Q: What does DD-RSH-CAM with spin-orbit coupling give for CaFe2O4-type strontium indate?
A: The calculated E_gap is 4.61 eV.
In the lab, SrIn2O4 (Pnma) shows a band gap of 3.67 eV (orthorhombic, powder, diffuse reflectance).

Q: What does HSE give for orthorhombic lanthanum dititanate in #36?
A: The calculated E_gap is 4.45 eV.
As measured, La2Ti2O7 (monoclinic perovskite, P21) has a band gap of 3.8 eV.

Q: What does HSE give for ordered ZnSe₀.₇₅S₀.₂₅ in #215?
A: The calculated E_gap is 2.64 eV.

Q: What does r2SCANh give for ordered Ag₂Te₀.₅S₂.₅ in #87?
A: The calculated E_gap is 0.00 eV.

Q: What does HSE give for Y₄In₂O in #139?
A: The calculated E_gap is 0.00 eV.

Q: What does HSE give for Mg₂CdTeSe₂ in #186?
A: The calculated E_gap is 1.88 eV.

Task: estimate the r²SCAN result for Pt₇Ga in #225.
Answer: calculated E_gap 0.00 eV

Task: estimate the HSE06+D3 result for Sn5S6 in C2/m.
Answer: calculated E_gap 0.00 eV

Task: estimate the HSEsol result for Cu₇AuIn₈Te₁₆ in #82.
Answer: calculated E_gap 0.94 eV

Q: What does HSE give for NaMgBO₃ in #15?
A: The calculated E_gap is 5.54 eV.

Task: estimate the HSE result for strontium gallium tantalate (Sr₂GaTaO₆) in #87.
Answer: calculated E_gap 5.72 eV

Q: What does HSE give for NaSr₈Mn₁₅Sb₁₆ in #8?
A: The calculated E_gap is 0.00 eV.

Task: estimate the HSE result for Pr₂NbSbO₈ in #119 (remark: 4f levels left out).
Answer: calculated E_gap 5.06 eV

Task: estimate the evGW0 result for Zn₃Ta₂O₈ in #15.
Answer: calculated E_gap 6.14 eV
As measured, Zn3Ta2O8 (C2/c) has a band gap of 4.5 eV (powder, UV-Vis diffuse reflectance).

Task: estimate the HSE result for Ba₃InN in #221.
Answer: calculated E_gap 0.00 eV

Q: What does r²SCAN give for Sc₃Cu₄Ga₄ in #71?
A: The calculated E_gap is 0.00 eV.

Task: estimate the r²SCAN result for Mo₃Se₃Br in #148.
Answer: calculated E_gap 0.00 eV

Q: What does r²SCAN give for MgCu₂ in #227?
A: The calculated E_gap is 0.00 eV.
Experimentally, it has a band gap of 0 eV (a metal, no gap).

Q: What does DFT-LDA give for CsCl-type osmium monosilicide?
A: The calculated E_gap is 0.00 eV.
In experiments on OsSi (cubic, P213), the band gap is 0.34 eV.

Q: What does r2SCAN+rVV10 give for germanium monoxide (GeO) in #129?
A: The calculated E_gap is 1.03 eV.

Task: estimate the HSE result for Li₄Ti₁₁O₂₄ in #1.
Answer: calculated E_gap 4.27 eV

Q: What does HSE give for BaAlIO₆ in #149?
A: The calculated E_gap is 4.95 eV.

Task: estimate the HSE result for AgFe₈Ga₇Te₈O₄₈ in #149.
Answer: calculated E_gap 2.43 eV

Task: estimate the HSE result for Ag₂HgGeTe₃Se in #8.
Answer: calculated E_gap 0.52 eV

Task: estimate the r2SCAN+rVV10 result for chromium selenide bromide (CrSeBr) in #59.
Answer: calculated E_gap 0.51 eV

Q: What does HSE give for VCd3Zn4Sn8Sb16 in P1?
A: The calculated E_gap is 0.27 eV.

Task: estimate the HSE result for FeIn₃ in #136.
Answer: calculated E_gap 0.00 eV

Q: What does r²SCAN give for CaAg₄MgS₄ in #164?
A: The calculated E_gap is 0.94 eV.

Q: What does HSE give for RbHgBr₃ in #15?
A: The calculated E_gap is 2.23 eV.

Q: What does DD-RSH-CAM with spin-orbit coupling give for LN-type zinc metatitanate?
A: The calculated E_gap is 5.67 eV.
When ZnTiO3 (R-3) is measured, the band gap is 3.1 eV.

Task: estimate the HSE result for ordered BeGeSb₀.₅P₁.₅ in #5.
Answer: calculated E_gap 1.06 eV

Task: estimate the GGA-PBEsol result for wurtzite-stannite Cu₂CdSiSe₄.
Answer: calculated E_gap 0.38 eV